DFT results

[LAK] SrAl₂TiO₆ [I-42m, tetragonal]: reciprocal of the direction-averaged inverse hole effective mass = 1.079 m0
[LAK] TiReS₂Se₂ [P-6m2, hexagonal]: density of states within about 0.2 eV of the Fermi energy = 0.440 states/eV per atom, near-E_F spin polarization = 96.58 %, largest atomic spin magnetic moment = 0.888 μB
[SevenNet-l3i5+D3(BJ) (machine-learned potential)] Pb₂HfZrO₆ [P4mm, tetragonal]: V/N = 15 Å³ per atom
[GGA-PBE] LaLuO₃ [P3m1, trigonal], +1.5% [11-20] uniaxial strain: V/N = 15 Å³ per atom
[PBE+D3(BJ)] TaTe₂ [R-3m, rhombohedral], +3% [11-20] uniaxial strain (remark: without LO-TO splitting): ω_max(Γ) = 217 1/cm
[rev-vdW-DF2] VS₂ [P-3m1, trigonal]: ρ = 3.821 g/cc, mean nearest-neighbour distance = 2.343 angstrom, cell parameter a = 3.166 angstrom, cell length c = 5.759 angstrom, mean bond length between the V site and its 6 nearest neighbours = 2.343 angstrom; vs expt.: a = 3.23 Å
[GGA-PBE] HfZr3O8 [P-42m], -2% biaxial strain in the (110) plane (remark: doubtful): reciprocal of the direction-averaged inverse hole effective mass = 1.361 m0
[GGA-PBEsol] LiAsO₃ [R-3c, rhombohedral], +1.5% biaxial strain parallel to (0001): cell parameter a = 5.192 angstrom, cell length c = 14.52 angstrom, ρ = 3.817 g/cc, mean nearest-neighbour distance = 1.762 angstrom, distance from lithium to the closest atom in its first coordination shell = 2.138 angstrom, longest Li bond length in the first coordination shell = 2.138 angstrom; vs expt.: unstrained LiAsO3 (C2/c): density 3.66 g/cm³ (single crystal, pycnometry)
[MACE-MPA-0 (machine-learned potential)] TlLiI₂ [P4/mmm, tetragonal] (remark: without LO-TO splitting): ω_max(Γ) = 152 1/cm
[GGA-PBE] 3C-GaP: bulk modulus = 77 GPa; vs expt.: bulk modulus 89 GPa (cubic)
[GGA-PBEsol] CrN [I4/mmm, tetragonal]: cell parameter a = 2.884 angstrom, cell length c = 4.059 angstrom, ρ = 6.493 g/cc, mean nearest-neighbour distance = 2.030 angstrom; vs expt.: CrN (fcc, Fm-3m): density 6.14 g/cm³
[r²SCAN] Ba₃ZrTi₂O₉ [P4/mmm, tetragonal], +1.5% [110]/[001] shear strain: CBM effective mass = 0.71 m0
[GGA-PBE] YAlO₃ [Pm-3m, cubic], at the lattice parameters of LaAlO₃: softest optical mode frequency at q = 0 (negative if unstable) = -148.4 1/cm
[GGA-PBEsol] perovskite SrTaNO₂, -2.4% biaxial strain parallel to (001): reciprocal of the direction-averaged inverse hole effective mass = 0.376 m0, strain energy per atom = 18.16 meV atom⁻¹, half-trace of the in-plane stress tensor (compression negative) = -9.523 GPa
[GGA-PBE] Hf₃SnO₈ [P2/m, monoclinic], external pressure of 3 GPa: CBM effective mass = 0.59 m0
[MACE-MPA-0+D3(BJ) (machine-learned potential)] Ta₂O₅ [Cmmm, orthorhombic], +1.6% biaxial strain parallel to (001): strain energy per atom = 11.22 meV atom⁻¹, half-trace of the in-plane stress tensor (compression negative) = 7.716 GPa